First-principles data

## Pd2Te (space group I4/mmm), (001) surface, 4.1 Å film
r²SCAN results
remark: doubtful
near-Fermi-level density of states (DOS, window half-width ≈ 0.2 eV): 0.447 states/eV per atom

## ordered Hf1.5Zr0.5Pd (space group P4mm, tetragonal), (110) face, 9.3 Å thick layer
rev-vdW-DF2 results
work function: 4.11 eV

## C2PSbTi4 (space group P-6m2, hexagonal), neutral antimony-on-phosphorus antisite, 32-atom simulation cell, with respect to the elemental phases
DFT-LDA results
remark: doubtful: it includes the strain energy of another functional's geometry
formation energy E_f: 1.97 eV

## YAg9Bi2 (space group C2/m), neutral Y-on-Ag antisite (site 1 of 3), 36-atom cell
HISS results
near-Fermi-level density of states (DOS, window half-width ≈ 0.4 eV): 0.372 states/eV per atom

## As5In8N3 (space group Pmm2, orthorhombic), neutral indium vacancy (site 5 of 5), simulation box of 32 atoms
r²SCAN results
theoretical gap between the highest occupied and lowest unoccupied levels: 0.000 eV

## ordered Mg1.5Cd0.5SnO4 (space group C2/m, monoclinic), neutral oxygen vacancy (next to 1 Cd, 1 Mg and 2 Sn), 28-atom simulation cell, with respect to the elemental phases
HSE results
remark: doubtful: it includes the strain energy of another functional's geometry
formation energy E_f: 4.54 eV

## Cu3Nb2O8 (space group P-1, triclinic), substitutional zinc impurity at the niobium site, site fraction 1/4
HSE results
remark: not the ground state
theoretical widest gap in the density of states around E_F: 1.740 eV
theoretical gap between the highest occupied and lowest unoccupied levels: 1.740 eV
maximum local spin moment: 0.759 Bohr magnetons
experimental value: Cu3Nb2O8 (P-1): band gap = 2.5 eV (film, 145 nm, 295 K, UV-vis absorption edge)

## CsGaBiH (space group P3m1), neutral H interstitial, 36-atom cell, from the pure elements
TM results
remark: doubtful: it includes the strain energy of another functional's geometry
formation energy E_f: 0.55 eV

## AlY (space group Pm-3m, cubic), (110) face, 7.6 Å thick layer
GGA-PBEsol results
work function: 3.72 eV

## Mg6Sn3Sr2 (space group P-62m, hexagonal), (10-10) face, 7.5 Å thick layer
PET-MAD-S 1.6 (machine-learned potential) results
E_surf: 0.64 J m-2

## ordered Zr0.25Ti0.75PtSi (space group Pm, monoclinic), neutral platinum vacancy (site 3 of 4), 24-atom simulation cell, with respect to the elemental phases
r²SCAN results
formation energy E_f: 3.11 eV

## AgPd2S3 (space group P-3m1, trigonal), substitutional selenium impurity at the sulfur site, site fraction 1/18
mBEEF results
remark: doubtful: it includes the strain energy of another functional's geometry
energy of substitution: 0.05 eV

## ordered Hf0.25Zr0.5Ti0.25Se2 (space group C2/m, monoclinic)
HSE06+D3 results
energy relative to the composition-weighted average of Hf3TiSe8 and Zr3TiSe8 in their R-3m forms: 0.474 meV/atom

## Sr3IrN3 (space group P63/m), (0001) surface, 13.1 Å film
GGA-PBEsol results
work function: 2.89 eV

## Mg2ZnO3 (space group Cmc21), (110) surface, 9.8 Å film
HSEsol results
theoretical energy gap: 4.09 eV

## Al2NiTi (space group Cmcm, orthorhombic), (001) face, 15.6 Å thick layer
HSE results
remark: doubtful: it includes the strain energy of another functional's geometry
E_surf: 2.37 J m-2

## AuIn3 (space group Pmmn), (100) surface, 10.4 Å film
TM results
theoretical energy gap: 0.00 eV

## CHf2Zn (space group Cmcm, orthorhombic), (001) face, 6.7 Å thick layer
r²SCAN results
E_surf: 1.86 J m-2

## Cu2TeSe3 (space group Cc), (010) surface, 5.7 Å film
WC results
VBM depth below vacuum: 4.84 eV

## Ag3Ca4Ge (space group R-3m, rhombohedral), neutral silver vacancy (next to 6 Ag and 8 Ca), simulation box of 32 atoms
r²SCAN results
near-Fermi-level density of states (DOS, window half-width ≈ 0.4 eV): 0.405 states/eV per atom

## GeS2 (space group P21/c, monoclinic)
r²SCAN results
conduction-band effective mass: 0.75 m0

## UPAs (space group P4/nmm), (100) surface, 3.8 Å film
GGA-PBEsol results
net magnetization: 0.00 Bohr magnetons per atom

## Cr4AuGeC2 (space group P-6m2)
PBEsol+DMFT results
largest paramagnetic-state d-shell local moment at long times: 0.520 Bohr magnetons
maximum instantaneous local moment of a d shell: 2.019 Bohr magnetons

## Sc6Te3SeS2 (space group C2/m)
r²SCAN results
formation enthalpy: -1.68 eV/atom